Calculated properties

Task: estimate the PBEsol result for substitutional niobium on the tantalum site in ScTaC2 (R-3m, no. 166) (1-in-7 replacement).
Answer: N(E) within ~0.4 eV of E_F 0.163 states/eV per atom

Task: estimate the LDA result for a neutral missing nitrogen atom in Ti2CN (R-3m, no. 166) (28-atom cell, chemical potentials of the pure elements) (remark: doubtful: it includes the strain energy of another functional's geometry).
Answer: defect formation enthalpy ΔH_f 3.25 eV

Q: What does optB88-vdW give for a sheet of SnBiSbTe4 (R3m, no. 160) (1 layer thick)?
A: The cleaving energy is 0.37 J/m^2.

Task: estimate the PET-OMat-S (machine-learned potential) result for a (111)-oriented surface of L12 Fe3Ni (slab thickness = 4.0 Å).
Answer: surface energy σ 2.20 J/m^2

Task: estimate the PBE result for a (110)-oriented surface of V2CN (P4/mmm, no. 123) (slab thickness = 8.3 Å).
Answer: nearest-neighbor distance averaged over all atoms 2.002 Å, film thickness (nucleus to nucleus) 6.436 Å and shortest interatomic contact 1.945 Å

Q: What does PBEsol give for a (0001) film of Fe (around 10 angstroms thick, outermost iron swapped out for nickel) (remark: doubtful)?
A: The nearest-neighbor distance averaged over all atoms is 2.403 Å, the separation of the outermost nuclei along the surface normal is 7.828 Å and the nearest-neighbor distance between a substituted site and the rest of the film is 2.426 Å.

Q: What does PBE give for Hf2CSn MAX phase (P63/mmc, no. 194)?
A: The N(E) within ~0.4 eV of E_F is 0.347 states/eV per atom.

Task: estimate the PBEsol result for CoNi2 (C2/m, no. 12).
Answer: magnetization M 0.97 μB/atom

Task: estimate the HSE06@PBE result for a sheet of ordered Sn0.5Ge0.5S (P21/m, no. 11) (1 layer thick).
Answer: calculated energy gap 1.46 eV

Q: What does r2SCAN give for a (100) film of TiMoSi2 (about 8 Å thick (on the ordered crystal's own axes), with Ta for the outermost Ti)?
A: The vacuum work function is 4.49 eV.

Task: estimate the r2SCAN result for a neutral interstitial lithium atom in HfO2 (Pca21, no. 29) (hafnium-rich, 24 atoms/cell).
Answer: defect formation enthalpy ΔH_f 2.27 eV

Task: estimate the HSE06 result for substitutional chlorine on the sulfur site in sulvanite-type Cu3TaS4 (doped with 12.5% chlorine) (remark: doubtful: a missing or small moment may come from starting with too little spin, or none).
Answer: calculated largest E_g near the Fermi energy 2.133 eV, calculated highest occupied to lowest unoccupied eigenvalue gap 0.000 eV, net spin magnetic moment per cell 0.000 Bohr magnetons and highest spin magnetic moment among all atomic sites 0.000 Bohr magnetons
When undoped Cu3TaS4 (P-43m) is measured, the band gap is 2.83 eV (powder, optical spectroscopy).

Task: estimate the PBEsol result for a (11-20)-oriented surface of ordered Cd0.5Zn0.5Se (R3m, no. 160) (slab thickness = 6.2 Å).
Answer: nearest-neighbor distance averaged over all atoms 2.449 Å, film thickness (nucleus to nucleus) 4.635 Å and shortest interatomic contact 2.380 Å

Task: estimate the HSE06 result for a neutral missing sulfur atom in zinc blende BeS (supercell of 54 atoms).
Answer: calculated largest E_g near the Fermi energy 2.738 eV and calculated highest occupied to lowest unoccupied eigenvalue gap 2.738 eV
In experiments on undoped BeS (F-43m), the band gap is 5.5 eV.

Task: estimate the PBE result for ordered Hg0.5Zn0.5S (P3m1, no. 156).
Answer: average volume per atom 23.4 A^3/atom

Q: What does PBEsol give for a sheet of GeSSe (remark: doubtful)?
A: The electron affinity χ is 5.90 eV.

Q: What does MACE-MPA-0 (machine-learned potential) give for Zn6S2Se3Te (Pm, no. 6)?
A: The E_form is -0.69 eV per atom.

Task: estimate the PBE+D3 result for a sheet of Sb2Se2Te (R-3m, no. 166) (1 layer thick).
Answer: E_vac − E_VBM 5.42 eV

Q: What does PBEsol give for Sn substituting for In (next to 4 Sb) in In2Ga4AsSb5 (Pm) (1 in 4)?
A: The lattice parameter a is 7.575 Å, the b-axis lattice constant is 4.392 Å, the unit cell dimension c is 10.76 Å, the average distance from the impurity site to the 4 nearest atoms is 2.805 Å and the relative change in volume per atom is 1.015 %.

Q: What does MACE-MPA-0 (machine-learned potential) give for Mo3Fe3Al2C2 (P-4m2, no. 115)?
A: The E_form is -0.01 eV per atom.

Q: What does r2SCAN+rVV10 give for a sheet of CdI2-type SnSe2 (2L)?
A: The calculated energy gap is 0.92 eV.
In the lab, bulk SnSe2 (P-3m1) shows a band gap of 1.21 eV (300 K, piezoreflectance).

Task: estimate the HSE06@PBE result for a (11-20)-oriented surface of ordered Cd0.5Hg0.5S (P3m1, no. 156) (slab thickness = 4.2 Å).
Answer: E_vac − E_VBM 6.59 eV

Task: estimate the PBEsol result for a (10-10) film of AlN (about 8 Å thick, with Sc for the outermost Al).
Answer: electron affinity χ 1.93 eV

Task: estimate the PW91 result for the (110) surface of Au (Im-3m) (11.5 Å film) (remark: doubtful: it includes the strain energy of another functional's geometry).
Answer: surface energy σ 0.67 J/m^2
In the lab, Au (Fm-3m) shows a mean surface energy of 1.41 J/m² (at melting point, in vacuum, zero creep).